DFT results

In the lab, Cs2O (R-3m) shows a = 4.256, c = 18.99 Å (X-ray powder diffraction) and a density of 4.68 g/cm³. Within GGA-PBE, Cs2O (R-3m) is found to have a lattice constant a of 4.264 Å, a lattice constant c of 22.43 Å, a density of 3.975 g/cm³, a mean distance to the nearest neighbour of 2.893 Å, a shortest distance from O to its first shell of neighbours of 2.893 Å and a longest distance from O to its first shell of neighbours of 2.893 Å.
In experiments on unstrained Sr2MoO4 (K2NiF4 type, tetragonal, I4/mmm), a = 3.917, c = 12.859 Å (powder X-ray diffraction). Within GGA-PBEsol, Ruddlesden-Popper Sr$_{2}$MoO$_{4}$ (-3% biaxial strain in the (001) plane) is found to have a lattice constant a of 3.762 Å, a lattice constant c of 13.11 Å, a density of 5.999 g/cm³, a mean distance to the nearest neighbour of 2.114 Å, a shortest distance from Mo to its first shell of neighbours of 1.881 Å and a longest distance from Mo to its first shell of neighbours of 2.137 Å.
As measured, Mo2SbS2 (P21/m) has a = 6.509, b = 3.182, c = 9.355 Å (powder X-ray diffraction, on the paper's own axes). Within GGA-PBEsol, Mo$_{2}$SbS$_{2}$ (P2$_{1}$/m) is found to have a lattice constant a of 6.500 Å, a lattice constant b of 3.156 Å, a lattice constant c of 9.347 Å, a density of 6.810 g/cm³, a mean distance to the nearest neighbour of 2.442 Å and a β of the conventional cell of 106.1 °.
A sheet of Bi$_{3}$AsSe$_{6}$ (+4.8% uniaxial strain along a shortest lattice vector) was studied in GGA-PBE, where its lattice constant a equals 4.278 Å, its lattice constant b equals 7.037 Å, its mean distance to the nearest neighbour equals 2.802 Å, its height between the outermost atoms equals 6.883 Å, its shortest distance from As to its first shell of neighbours equals 2.482 Å and its longest distance from As to its first shell of neighbours equals 3.175 Å.
In experiments on Ba2CaOsO6 (double perovskite, Fm-3m) at ambient pressure, a = 8.319 Å. Ba$_{2}$CaOsO$_{6}$ (Fm-3m) (at 6 GPa) was studied in GGA-PBE, where its lattice constant a equals 8.307 Å, its density equals 6.963 g/cm³, its mean distance to the nearest neighbour equals 2.159 Å, its shortest distance from Ca to its first shell of neighbours equals 2.227 Å, its longest distance from Ca to its first shell of neighbours equals 2.227 Å and its change in volume equals -4.678 %.
Within GGA-PBE, ScIn$_{2}$GaN$_{4}$ (Cmmm) (+2.4% biaxial strain in the (001) plane) is found to have a lattice constant a of 6.615 Å, a lattice constant b of 13.24 Å, a lattice constant c of 4.510 Å, a density of 6.732 g/cm³, a mean distance to the nearest neighbour of 2.228 Å and a shortest distance from In to its first shell of neighbours of 2.255 Å.
Si$_{4}$Ge$_{3}$C (P-43m) was studied in LDA, where its lattice constant a equals 5.195 Å, its density equals 4.054 g/cm³ and its mean distance to the nearest neighbour equals 2.127 Å.
Ti3CrMo2N6 (P-6) was studied in GGA-PBEsol, where its lattice constant a equals 5.000 Å, its lattice constant c equals 5.531 Å, its density equals 6.538 g/cm³ and its mean distance to the nearest neighbour equals 1.987 Å.